Simulation summary

1. Ag3Al5 [P4mm], germanium replacing aluminum (site 5 of 5), 1 in 20: SOGGA near-Fermi-level density of states (DOS, window half-width ≈ 0.4 eV) 0.334 states/eV per atom
2. Ru2Si [C2/m], (100) surface, 19.4 Å film: DFT-r2SCAN electron work function 4.08 eV
3. MgYCu2 [Fm-3m], (110) facet, 9.3 Å film: r2SCAN+D3(BJ)+SOC E_surf 1.40 J/m^2
4. Zr6N6TeS2 [P-31m]: DFT-HSE06 electron effective mass 0.40 m0
5. MoReS4 [Pc], two-dimensional structure, 2 layers: rev-vdW-DF2 energy of cleavage 0.41 J/m^2
6. zinc orthovanadate [R-3m]: HISS calculated Eg 5.32 eV; vs experiment: Zn3V2O8 (Cmce): band gap = 2.96 eV (powder, UV-vis absorption edge with integrating sphere)
7. KTaO3 [Pm-3m], Cd substituting for K, 1 in 8: DFT-HSE06 (remark: doubtful: it includes the strain energy of another functional's geometry) substitution energy E_sub 3.80 eV
8. LiInI4O12 [P-1]: GAM calculated Eg 3.50 eV; vs experiment: band gap = 4.27 eV (optical diffuse reflectance)
9. reidite (zirconium orthosilicate), arsenic replacing silicon, 1 in 4: DFT-HSE06 substitution energy E_sub 6.73 eV
10. ScRh2Si2 [I4/mmm]: TM near-Fermi-level density of states (DOS, window half-width ≈ 0.4 eV) 0.427 states/eV per atom
11. TaCu3Zn2 [P4/mmm]: DFT-PBEsol near-Fermi-level density of states (DOS, window half-width ≈ 0.4 eV) 0.409 states/eV per atom
12. AgGa6 [P4/mmm], tin replacing gallium (12-fold site), 1 in 24: DFT-r2SCAN substitution energy E_sub 0.41 eV
13. PdRh2Se4 [Fd-3m], Ru substituting for Rh, 25% Ru: r2SCAN+rVV10 near-Fermi-level density of states (DOS, window half-width ≈ 0.4 eV) 0.577 states/eV per atom
14. CaPt4Si2 [P42/mnm], neutral platinum-on-silicon antisite defect, 28-atom cell, from the pure elements: AM05 (remark: doubtful: it includes the strain energy of another functional's geometry) formation energy 2.08 eV
15. GST-427 [R-3m], neutral tellurium-on-antimony antisite defect, 52-atom cell: DFT-HSE06 calculated max. energy gap near EF 0.322 eV, calculated ε(lowest unoccupied) − ε(highest occupied) 0.000 eV
16. WMoSSe3 [P21/m], neutral sulfur-on-tungsten antisite defect, 24-atom cell, from the pure elements: HSE06+D3(BJ) (remark: doubtful: it includes the strain energy of another functional's geometry) formation energy 5.64 eV